Simulation summary

We ran DFT-PBEsol on scheelite-type hafnium germanate (+1.2% [100] uniaxial strain) and found that its minimum optical phonon frequency ω_min at the Γ point (imaginary modes negative) is 138.1 cm⁻¹, its average ε∞ is 4.770 and its long-wavelength index of refraction (isotropic average) is 2.184.

When CoCrF₆ (R-3) is calculated with PET-OMat-S (machine-learned potential) (remark: not the ground state), the elastic stiffness constant C44 is 49.82 GPa, the Poisson's ratio (Hill) is 0.147, the polycrystalline longitudinal sound velocity is 4.692 km s⁻¹, the vt (polycrystal) is 3.017 km s⁻¹ and the elastic-constant Debye temperature TD is 423.5 K.

When BeSe₃TeZn₃ (R3m) is calculated with vdW-DF3-opt2, the cell volume per atom is 22.8 Å³/atom.

We ran SCAN on RuWO5 (Amm2) (remark: doubtful: it includes the strain energy of another functional's geometry) and found that its heat of formation is -1.69 eV/atom.

We ran DFT-HSE06 on D022 Pt₃V (+2% biaxial strain parallel to (100)) and found that its magnetization M is 0.33 μB/atom. Experimentally, unstrained Pt3V (I4/mmm) has a saturation moment per atom of 0.025 μB (4.2 K, high-field magnetization to 150 kOe).

When tungsten hemicarbide (R-3m) is calculated with GAM, the minimum optical phonon frequency ω_min at the Γ point (imaginary modes negative) is 128.4 cm⁻¹.

We ran TM on ReSb₄V (Cm) and found that its heat of formation is -0.02 eV/atom.

We ran HSEsol on CuInSrZn₂ (Imm2) (lattice parameters set to SrAgZn₂In values) and found that its theoretical electronic band gap is 0.00 eV.